Simulation summary

HSE12s run on SnAuCu [I4/mmm] finished: calculated band gap = 0.00 eV
HSE06 run on SnZrPb₂O₆ [Pmm2], +2% isotropic strain within the (001) plane finished: longest distance from Sn to its first shell of neighbours = 2.117 Å, strain normal to the (001) plane = -1.569 %
r2SCAN run on HfMnCu₂S₄ [I4̄2m], +1% isotropic strain within the (010) plane finished: net magnetic moment = 0.00 μB/atom
PBEsol run on Ga₂Mn₅Ge [I4̄m2], -2% isotropic strain within the (001) plane (remark: not the ground state) finished: net magnetic moment = 0.00 μB/atom
r2SCAN run on CoAuInSb [Pm], Pm order with 50% unlike pairs finished: volume = 19.9 Å³/atom
HSE06 run on NbCuO₃ [C2/m] finished: calculated smallest direct gap = 2.266 eV; vs measured: smallest direct gap 2.09 eV (powder, diffuse reflectance)
PBEsol run on Zn₃Sn [Pm3̄m] finished: density of states within about 0.2 eV of the Fermi level = 0.372 states/eV per atom, shear modulus (Hill average) = 8.25 GPa, Young's modulus (Hill average) = 23.79 GPa, elastic constant C11 = 98.73 GPa, elastic constant C12 = 52.98 GPa, elastic constant C44 = 3.48 GPa
HSE06 run on GaSe₂ [P1], uniaxial ε_[100] = +2.4%, ε⊥ = 0 finished: mean distance to the nearest neighbour = 2.368 Å, shortest distance from Se to its first shell of neighbours = 2.327 Å, longest distance from Se to its first shell of neighbours = 2.521 Å
LDA run on ZnFe₂Si [P4/mmm] finished: orbital moment of the most magnetic element = 0.040 μB
vdW-DF run on ordered Cu₃Sn₀.₅Ge₀.₅ [P4/mmm] finished: calculated band gap = 0.00 eV
HSE06 run on BiYSr₂O₂Te₃ [Cm] finished: volume = 28.0 Å³/atom
PET-OMat-S (machine-learned potential) run on Mn₂YLaCSi₂ [Cm] finished: bulk modulus = 98 GPa